| compound | symmetry | system | experimental value | method | result |
|---|---|---|---|---|---|
| cubic Ce3PPb | Pm-3m | - | - | DFT (PBE) | V/N 31 Å³/atom |
| hexagonal AlCK | P63/mmc | - | - | DFT (r2SCAN) | density 2.37 g/cm³; cohesive energy per atom 3.79 eV atom⁻¹ |
| triclinic F6RbSn2Tl | P1 | - | - | r²SCAN+rVV10 | density 5.53 g/cm³; energy relative to competing phases 23 meV per atom; cohesive energy per atom 4.02 eV atom⁻¹ |
| VFe | Pm-3m | - | volume 12.32 Å³/atom (diffraction) | DFT (r2SCAN) | V/N 13 Å³/atom |
| RbNbI3 | P63/mmc | - | - | r²SCAN+rVV10 | V/N 37 Å³/atom |
| hexagonal BNaO4Si | P63 | - | - | DFT (r2SCAN) | density 2.89 g/cm³; energy relative to competing phases 17 meV per atom; cohesive energy per atom 6.04 eV atom⁻¹ |
| YCo3Ni2 | P6/mmm | - | - | DFT (r2SCAN) | maximum local moment m_max 1.87 μ_B; saturation magnetisation μ_0M_s 0.82 T; unsigned degree of spin polarisation at EF 68 % |
| hexagonal S2TiV | P63/mmc | - | - | DFT (r2SCAN) | ΔHf -1.4 eV atom⁻¹ |
| triclinic zinc disulfate (ZnS2O7) | P-1 | - | - | DFT (r2SCAN) | density 3.03 g/cm³; energy relative to competing phases -52 meV per atom; cohesive energy per atom 4.17 eV atom⁻¹ |
| orthorhombic Cs2MnSe2 | Ibam | - | volume 36.33 Å³/atom (diffraction) | DFT (PBE) | V/N 37 Å³/atom |
| ThCoCu4 | Cmmm | double counting: fixed, kelvin: 600 | - | PBEsol+DMFT at 600 K with a fixed double counting, paramagnetic | DMFT gap in the paramagnetic phase 0.0 eV; DMFT mass renormalization 1.2; γ per formula unit (DMFT) 11.1 mJ/(mol K²); largest long-lived local moment of the paramagnet along a single axis from dynamical mean-field theory 0.2 μ_B; maximum root-mean-square z component of the instantaneous local moment in DMFT 1.47 μ_B |
| orthorhombic PS4TlZn | I222 | - | - | r²SCAN+rVV10 | magnetization M 0.0 Bohr magnetons per atom |
| hexagonal BiCl2F6K | P63/mmc | - | - | hybrid DFT (HSE06) | theoretical min. direct gap 2.77 eV |
| cubic magnesium bismuthide (Mg3Bi2) | Pn-3m | NM calculation | - | r²SCAN+rVV10 | V/N 31 Å³/atom |
| tetragonal Ni3Sn2Ti2 | P-4m2 | - | - | DFT (PBE) | density 7.65 g/cm³; energy relative to competing phases 59 meV per atom; cohesive energy per atom 4.89 eV atom⁻¹; density of states at the Fermi level 0.62 per eV per atom |
| tetragonal CuIn8Zr2 | P4/mmm | NM calculation | - | DFT (r2SCAN) | incompressibility 77 GPa |
| Mn6Pt9Ga4 | P4/mmm | - | - | DFT (r2SCAN) | energy relative to competing phases 45 meV per atom; density of states at the Fermi level 0.23 per eV per atom |
| monoclinic nickel oxyhydroxide (NiO(OH)) | Cm | - | NiO(OH) (phase not stated): optical gap 1.75 eV (approximate, n-type, charged electrode material, optical absorption) | r²SCAN+U | theoretical E_gap 0.1 eV |
| orthorhombic calcium plumbate (Ca2PbO4) | Pbam | - | - | hybrid DFT (HSE06) | theoretical min. direct gap 3.07 eV |
| monoclinic HMn2NaO4 | P21/m | - | - | r²SCAN+U+rVV10 | V/N 10 Å³/atom |
| tetragonal BiNaO6V2 | I4mm | - | - | DFT (r2SCAN) | V/N 13 Å³/atom |
| cubic GaRh2V | Fm-3m | - | - | DFT (r2SCAN) | V/N 14 Å³/atom |
| rhombohedral Ca2P2Th | R-3m | - | - | r²SCAN+rVV10 | V/N 30 Å³/atom |
| orthorhombic MnO4Pt3 | Cmmm | - | - | r²SCAN+U | density 11.18 g/cm³; energy relative to competing phases 130 meV per atom |